DFT results

crystal, space group, system, functional, remark, calculated Eg^dir [eV], experiment
LiBiO2, P21/m, -, DD-r²SCANH, -, 3.933, -
ordered Si0.5Ge0.5, P-3m1, -, evGW@r²SCAN, -, 1.492, -
LuMoN3, Ama2, -, rSCAN, -, 1.741, -
AsSb5, Cm, -1.6% equibiaxial strain in (001), HSE06+D3(BJ), doubtful, 0.305, -
KRbLa2O4, P-6m2, -, PBEsol, -, 3.675, -
K3Ag2AuAs2, C2/m, -, PBEsol, -, 0.842, -
beta-CuCNS, P63mc, "under uniaxial strain of -4.5% in the [11-20] direction, other dimensions fixed", r2SCAN, -, 2.793, "CuCNS (rhombohedral beta-CuCNS, R3m): smallest direct gap 3.84 eV (film, UV-vis absorption)"
Sn4Ge4SeSTe6, Pm, "ε_biax = +2% in the (001) plane, all other strains zero", r2SCAN, -, 0.656, -